## Cu$_2$GeSe$_3$ (copper germanium selenide) (Cc, No. 9), sheared by +1.2% between the [100] and [010] axes
r2SCAN0 results
remark: doubtful
calculated direct gap E$_g$,dir: 1.226 eV
measured: unstrained Cu2GeSe3 (Cc): band gap = 0.81 eV (300 K, optical absorption edge)

## Sn$_3$Ni$_2$ (P$\bar{3}$m1, No. 164)
PET-OMat-S (machine-learned potential) results
V/N: 19 Å3/atom

## Sn$_2$BeCd$_3$Se$_6$ (P3m1, No. 156)
r²SCAN results
calculated direct gap E$_g$,dir: 0.622 eV

## MgZrCu (P4/nmm, No. 129)
rev-vdW-DF2 results
V/N: 19 Å3/atom

## AlB2-type vanadium diboride
r²SCAN results
density of electronic states g(E) within roughly 0.4 eV on either side of the Fermi level: 0.364 states/eV per atom

## Co2BiO6 (P-31m)
GGA-PBEsol results
density of electronic states g(E) within roughly 0.2 eV on either side of the Fermi level: 0.621 states/eV per atom
DOS spin polarization near E$_F$: -50.75 %
largest atomic spin magnetic moment: 0.514 μB

## La$_2$Rh$_4$CoBi$_3$ (P$\bar{4}$m2, No. 115)
MACE-MPA-0 (machine-learned potential) results
B$_0$: 97 GPa

## Nb4GaC2P (P-6m2), at 3 GPa
MACE-MPA-0 (machine-learned potential) results
V/N: 14 Å3/atom

## TaZrCoSi2 (C2/m)
r²SCAN results
average Ta-site bond length (10 nearest neighbors): 2.734 Å

## KCN (Cc), at 1.5 GPa
r²SCAN results
median energy of optical transitions: 10.89 eV

## Ag7Pb (Fm-3m)
GGA-PBEsol results
E$_f$: 0.1 eV per atom

## Cd$_3$Y$_4$Fe$_2$ (P2/m, No. 10)
GGA-PBEsol results
B$_0$: 63 GPa

## SrLa$_2$PbO$_6$ (R$\bar{3}$, No. 148)
GGA-PBEsol results
static dielectric constant ε$_0$: 18

## CoPt4 (I4/mmm), spins alternating (101) planes
r2SCAN-L results
density of electronic states g(E) within roughly 0.4 eV on either side of the Fermi level: 1.296 states/eV per atom
largest atomic spin magnetic moment: 1.889 μB

## Mn$_6$Zn$_7$ (R$\bar{3}$m, No. 166)
TASK results
remark: not the ground state
magnetic moment: 1.9 μB per atom

## Tl2AgRhCl6 (Fm-3m)
HSE results
crystal density: 5.412 g/cm³
mean NN distance: 2.623 Å
unit cell dimension a: 10.07 Å
average Tl-site bond length (12 nearest neighbors): 3.565 Å

## MnHfF$_6$ (R$\bar{3}$, No. 148)
vdW-DF-cx results
remark: doubtful
direction-averaged hole mass m$_h$ (harmonic mean): 1.819 m_e

## Ba$_2$GaTaO$_6$ (Fm$\bar{3}$m, No. 225)
r²SCAN results
E$_f$: -3.1 eV per atom

## Ba$_4$PBiSe (I4mm, No. 107)
r²SCAN results
direction-averaged hole mass m$_h$ (harmonic mean): 0.656 m_e

## S (sulphur) (P3$_2$21, No. 154), P = 0.5 GPa
r2SCAN+D3(BJ) results
effective mass of electrons: 0.59 m_e

## Pt$_5$InGe (P4/mmm, No. 123)
r2SCAN+SOC results
density of electronic states g(E) within roughly 0.2 eV on either side of the Fermi level: 0.447 states/eV per atom

## HfZr2TiO8 (C222), +3% biaxial strain in the (010) plane
MACE-MPA-0 (machine-learned potential) results
V/N: 14 Å3/atom

## CdTiWO$_6$ (P$\bar{3}$1c, No. 163)
GGA-PBEsol results
B$_0$: 131 GPa

## LiF$_2$H (R$\bar{3}$m, No. 166), (11$\bar{2}$0)-plane biaxial strain: +4.5%
rSCAN results
elastic strain energy: 14.82 meV per atom
average in-plane normal stress (+ tensile, − compressive): 6.696 GPa

## FeRh$_2$S$_4$ (P$\bar{1}$, No. 2), -1% [001] uniaxial strain
r²SCAN results
density of electronic states g(E) within roughly 0.4 eV on either side of the Fermi level: 0.262 states/eV per atom
largest atomic spin magnetic moment: 3.293 μB
elastic strain energy: 0.739 meV per atom
σ (uniaxial, tension positive): -1.376 GPa

## AsSb (Fm$\bar{3}$m, No. 225)
rev-vdW-DF2 results
ΔE relative to C2/m: 31.59 meV per atom

## FeMoSe$_4$Cl (P4/nmm, No. 129)
rVV10 results
remark: without LO-TO splitting
ω$_{max}$(Γ): 302 cm^-1

## Cu2MnSiSSe3 (Cm), on the lattice of Cu2CdSiSSe3
PBEsol+DMFT results
highest long-lived on-site d-electron moment in the paramagnetic (PM) phase: 4.819 μB
largest instantaneous d-shell moment m$_{inst}$: 4.839 μB

## CsK5P2 (P3m1)
GGA-PBEsol results
E$_f$: -0.2 eV per atom

## LaRuCrSi$_2$ (I$\bar{4}$m2, No. 119)
r²SCAN results
magnetic moment: 0.5 μB per atom

## Pb$_4$Hf$_3$O$_{10}$ (I4/mmm, No. 139), at the lattice parameters of Ba$_4$Hf$_3$O$_{10}$
LAK results
direction-averaged hole mass m$_h$ (harmonic mean): 0.820 m_e

## KBi$_2$NbO$_6$ (R3, No. 146)
r²SCAN results
E$_f$: -2.0 eV per atom